CNZr2 (P4/mmm), periodic 1/1 multilayer by DFT-LDA → N(E) within ~0.4 eV of E_F 0.255 states/eV per atom
C4NbTa3 (Pm-3m) by DFT (PBE) (remark: doubtful) → N(E) within ~0.4 eV of E_F 0.324 states/eV per atom
CsCl-type TaW, periodic 1/1 multilayer by r2SCAN meta-GGA → N(E) within ~0.4 eV of E_F 0.675 states/eV per atom, free-carrier plasma energy averaged over all directions 8.086 eV, mean ρ_0 × λ over crystal directions 6.138 10⁻¹⁶ Ω m²
Al4NiOs3 (Im-3m) by rSCAN → N(E) within ~0.4 eV of E_F 0.592 states/eV per atom, ΔH_mix relative to OsAl (Pm-3m) and NiAl (Pm-3m) -15.61 meV atom⁻¹
VZr (Pm-3m) by WC → N(E) within ~0.4 eV of E_F 1.566 states/eV per atom, spin polarization near the Fermi level -8.79 %, largest local magnetic moment (spin contribution) 1.335 μB
LuRu2Ti (Fm-3m) by DFT-LDA → N(E) within ~0.4 eV of E_F 0.549 states/eV per atom, polycrystalline shear modulus in the Voigt-Reuss-Hill approximation 78.37 GPa, VRH Young's modulus 207.5 GPa, largest normal-mode wavenumber at the simulation cell's Brillouin-zone center 216.4 cm⁻¹, ΔH_mix relative to LuRu (Pm-3m) and TiRu (Pm-3m) 58.27 meV atom⁻¹, Poisson's ratio ν_H in the Hill approximation 0.324
MgAg (R-3m) by PW91 → N(E) within ~0.4 eV of E_F 0.287 states/eV per atom
Ga2NSb (P-4m2) by rSCAN → N(E) within ~0.4 eV of E_F 0.397 states/eV per atom
CNbTa (P-3m1), periodic 2/2 multilayer by r2SCAN meta-GGA → N(E) within ~0.4 eV of E_F 0.322 states/eV per atom, polycrystalline shear modulus in the Voigt-Reuss-Hill approximation 132.4 GPa, VRH Young's modulus 338.1 GPa, second-order elastic constant C11 461.3 GPa, second-order elastic constant C12 161.4 GPa, second-order elastic constant C13 134.8 GPa
hexagonal B2Nb by MS2 → N(E) within ~0.4 eV of E_F 0.328 states/eV per atom
AuSb2 (Pa-3) by DFT (PBE) → N(E) within ~0.4 eV of E_F 0.431 states/eV per atom
Mg3PbSe4 (Pm-3m) by revPBE → N(E) within ~0.4 eV of E_F 0.048 states/eV per atom
Ti3InN4 (Pm-3m) by r2SCAN meta-GGA → N(E) within ~0.4 eV of E_F 0.453 states/eV per atom, ΔH_mix relative to TiN (Fm-3m) and InN (Fm-3m) 244.8 meV atom⁻¹
B6TaZr2 (R-3m) by SCAN → N(E) within ~0.4 eV of E_F 0.194 states/eV per atom
Ag3LiMg2 (P-3m1) by PBE+D4 → N(E) within ~0.4 eV of E_F 0.293 states/eV per atom, ΔH_mix relative to MgAg (Pm-3m) and LiAg (Pm-3m) 0.042 meV atom⁻¹
AgPt (P4/mmm) by LAK → N(E) within ~0.4 eV of E_F 0.548 states/eV per atom
C4Nb3Ti (Pm-3m) by DFT (PBEsol) → N(E) within ~0.4 eV of E_F 0.336 states/eV per atom, largest normal-mode wavenumber at the simulation cell's Brillouin-zone center 616.1 cm⁻¹
L12 AlZr3 by DFT (PBE) → N(E) within ~0.4 eV of E_F 0.878 states/eV per atom, mixing energy relative to Zr and Al in the Fm-3m structure -334.6 meV atom⁻¹
LaSr3 (Pm-3m) by r2SCAN meta-GGA → N(E) within ~0.4 eV of E_F 1.804 states/eV per atom
Rh (Fm-3m) by DFT (PBEsol) → N(E) within ~0.4 eV of E_F 1.357 states/eV per atom, polycrystalline shear modulus in the Voigt-Reuss-Hill approximation 174.5 GPa, VRH Young's modulus 437.8 GPa, second-order elastic constant C11 473.1 GPa, second-order elastic constant C12 209.5 GPa, second-order elastic constant C44 210.5 GPa; vs measured: shear modulus = 153 GPa, Young's modulus = 378.54 GPa, C11 = 413 GPa (fcc, 300 K), C12 = 194 GPa (fcc, 300 K), C44 = 184.1 GPa (single crystal, 300 K)
Cr3Mo (Fm-3m) by DFT (PBE) → N(E) within ~0.4 eV of E_F 0.759 states/eV per atom
Mo (Im-3m) by DFT (PBEsol) → N(E) within ~0.4 eV of E_F 0.634 states/eV per atom, polycrystalline shear modulus in the Voigt-Reuss-Hill approximation 125.4 GPa, VRH Young's modulus 327.4 GPa, second-order elastic constant C11 494.5 GPa, second-order elastic constant C12 174.0 GPa, second-order elastic constant C44 106.3 GPa; vs measured: shear modulus = 117 GPa (297 K), Young's modulus = 325 GPa (293 K), C11 = 460 GPa (bcc, single crystal, 298 K), C12 = 176 GPa (bcc), C44 = 109 GPa (bcc, single crystal, 300 K)
CsCl-type MgRh (Pm-3m) by BLYP → N(E) within ~0.4 eV of E_F 0.836 states/eV per atom
Co4ScSi4Zr (Cmmm) by DFT-LDA → N(E) within ~0.4 eV of E_F 0.561 states/eV per atom, polycrystalline shear modulus in the Voigt-Reuss-Hill approximation 107.9 GPa, VRH Young's modulus 273.5 GPa, largest normal-mode wavenumber at the simulation cell's Brillouin-zone center 511.1 cm⁻¹, Poisson's ratio ν_H in the Hill approximation 0.268, longitudinal wave speed c_L in a polycrystal 7.396 km/s